| crystal | symmetry | case | measured | theory | volume [Å³ per atom] |
|---|---|---|---|---|---|
| Sb3S4 | C2/m | - | - | r²SCAN+rVV10 | 26.9 |
| SrTiNb2N5 | Cmcm | - | - | DFT (r2SCAN) | 13.1 |
| BaAu2SnS4 | Pban | - | - | DFT (r2SCAN) | 27.4 |
| AlC3N5 | Pmmn, #59 | - | - | r²SCAN+rVV10 | 9.5 |
| Hg3Cd2Te5 | P6_3mc, #186 | - | - | r²SCAN+rVV10 | 34.7 |
| CuZn2GaTe4 | I-42m, #121 | - | - | r²SCAN+rVV10 | 27.5 |
| Pb3Se4 | P2, #3 | - | - | r²SCAN+rVV10 | 28.8 |
| Ta7BiP | C2/m | - | - | r²SCAN+rVV10 | 18.3 |
| CaAgSi | Imm2 | - | - | DFT (r2SCAN) | 20.5 |
| SrGa2Sn3 | P6_522, #179 | - | - | DFT (r2SCAN) | 29.1 |
| Pd2SnS12 | P-1, #2 | - | - | r²SCAN+rVV10 | 23.1 |
| Fe2O(AsO4) | Pnma | - | - | r²SCAN+U | 12.2 |
| KNiO2 | C2/m, #12 | - | - | DFT (r2SCAN) | 11.7 |
| Lu2ZrO5 | Cmcm, #63 | - | - | DFT (r2SCAN) | 14.9 |
| PdGa2O5 | Pnnm, #58 | - | - | DFT (r2SCAN) | 12.8 |
| orthorhombic-II ZrO2 | - | - | ZrO2 (P21/c): volume 11.74 Å³/atom (diffraction) | DFT (r2SCAN) | 10.1 |
| Mg3ScN3 | P63/mcm | - | - | DFT (r2SCAN) | 13.1 |
| CsSrYAs2 | Cmc2_1, #36 | NM calculation | - | DFT (r2SCAN) | 33.9 |
| Fe2MoO6 | C2, #5 | - | - | r²SCAN+U | 15.8 |
| WMn2B2 | Amm2, #38 | - | - | DFT (r2SCAN) | 10.2 |
| VMo2N4 | Pnnm, #58 | - | - | DFT (r2SCAN) | 10.2 |
| Fe3O(HPO4)2(OH)3 | Cm | - | - | r²SCAN+U+rVV10 | 11.4 |
| BaWF8 | P2_1/c, #14 | - | - | DFT (r2SCAN) | 15.1 |
| Mn6Fe17O32 | P-1, #2 | - | - | r²SCAN+U | 11.1 |